Computed values

A-type yttrium oxide / GW (G0W0@PBE) / calculated band gap 5.9 eV; vs expt.: Y2O3 (cubic, Ia-3): band gap = 5.6 eV
Cd2Sc2InGaO8 (C2/m), -3% biaxial strain in the (010) plane / TASK (remark: doubtful) / hole mass (harmonic mean over directions) 1.491 m_e
Al₅NiTi₂ (P2), at 16 GPa / LDA / volume 13 Å³/atom
PbSb2O6-type strontium metaantimonate, -2.4% (0001) biaxial strain / LDA / calculated smallest direct gap 3.251 eV
ilmenite-type manganese metagermanate (R3̄), -1% uniaxial strain parallel to [0001] / GGA-PBEsol / net moment 0.0 μB/atom
Pb₂KCsI₆ (P4/mmm) / r²SCAN / calculated smallest direct gap 1.581 eV
BiCa₃PAs₂ (P6̄m2) / MACE-MPA-0 (machine-learned potential) / bulk modulus 36 GPa
Zn₂Li (P6/mmm) / GGA-PBEsol / lowest optical phonon at the zone centre (negative if imaginary) -41.53 cm⁻¹
Heusler InCu₂La, -4.5% uniaxial strain parallel to [111] / r²SCAN / density of states within about 0.2 eV of the Fermi level 0.378 states/eV per atom / mean Fermi velocity 5.347 10⁵ m/s / energy relative to the unstrained cell 10.75 meV/atom / uniaxial stress, positive in tension -4.332 GPa
Al₂Cr₁₅Er₂ (R3̄m) / GGA-PBE / energy of formation 0.2 eV/atom
ordered Ga₂S₁.₅Te₁.₅ (Immm), at 2 GPa / r²SCAN / density of states within about 0.2 eV of the Fermi level 0.376 states/eV per atom
Fe₂VTi (P4/mmm), +2.4% uniaxial strain parallel to [001] / MACE-MPA-0 (machine-learned potential) / energy relative to the unstrained cell 4.266 meV/atom / uniaxial stress, positive in tension 4.530 GPa
WGeSi (Cm), -3% uniaxial strain parallel to [010] / GGA-PBEsol / density of states within about 0.4 eV of the Fermi level 0.214 states/eV per atom / energy relative to the unstrained cell 14.17 meV/atom / uniaxial stress, positive in tension -10.58 GPa
alpha-Si3N4 (P31c) / PBE+D3 / calculated smallest direct gap 4.648 eV; vs expt.: optical gap = 5.6 eV (powder, diffuse reflectance edge)
stannite SnCdCu₂Te₄, at 1.5 GPa / GGA-PBEsol / calculated band gap 0.0 eV
HfSnO4 (P21212) / GGA-PBEsol (remark: doubtful: the cells may differ in a second way, such as a distortion that only some of them made, so their differences needn't come from the stated change) / calculated band gap 3.0 eV
3R-copper indium oxide, (0001) in-plane biaxial strain of +2.25%, no out-of-plane cell relaxation / GGA-PBE / energy relative to the unstrained cell 9.819 meV/atom / mean in-plane stress, positive in tension 4.684 GPa
In3P2Sb (I-4m2) / PBE+D4 / volume 29 Å³/atom
MoVNbSi₆ (P2) / PET-MAD-S 1.6 (machine-learned potential) (remark: without LO-TO splitting) / top optical phonon 433 cm-1
AlV₂Ba₃O₉ (Cm) / PBE+U / net moment 0.1 μB/atom
ZrHf₂C₃ (I4/mmm), fixed Hf₂TiC₃ cell / GGA-PBEsol / density of states within about 0.2 eV of the Fermi level 0.134 states/eV per atom
WTa₃C₄ (P1̄), C2/m atomic arrangement with 42% mixed pairs / GGA-PBE / volume 11 Å³/atom
HfZrO4 (P-4m2), +1% uniaxial strain along [100] / GGA-PBE (remark: doubtful) / hole mass (harmonic mean over directions) 1.262 m_e
arsenic telluride (C2/m) / HSE06 / calculated band gap 0.6 eV; vs expt.: band gap = 1.0 eV (298 K)
Ni3AuCu2Sn2 (Pm), +2.4% biaxial strain in the (001) plane / GGA-PBE / density of states within about 0.2 eV of the Fermi level 0.537 states/eV per atom
diamond (carbon), +1% (111) biaxial strain / GGA-PBE / lowest optical phonon at the zone centre (negative if imaginary) 1262 cm⁻¹
Al₂Ga₂N₃As (P3m1), +1% uniaxial strain parallel to [112̄0] / GGA-PBE / mean transverse strain -0.212 %
WMoTe4 (P-6m2) / PET-OMat-S+D3(BJ) (machine-learned potential) / energy of formation -0.2 eV/atom
SnTiSr₂O₆ (P4/mmm), at 5 GPa / vdW-DF-cx (remark: doubtful: the k-points may have missed a band edge, or a crossing of bands) / calculated band gap 3.0 eV
1T-germanium diselenide (P3̄m1), fixed SnSe₂ cell / rev-vdW-DF2 / mean Fermi velocity 3.139 10⁵ m/s
TiS (P63/mmc) / GGA-PBE / density of states within about 0.2 eV of the Fermi level 0.624 states/eV per atom / mean Fermi velocity 2.650 10⁵ m/s
NbTaHfC₃ (P3m1), [0001] axis strained by -3%, remaining dimensions unchanged / GGA-PBEsol / density of states within about 0.2 eV of the Fermi level 0.263 states/eV per atom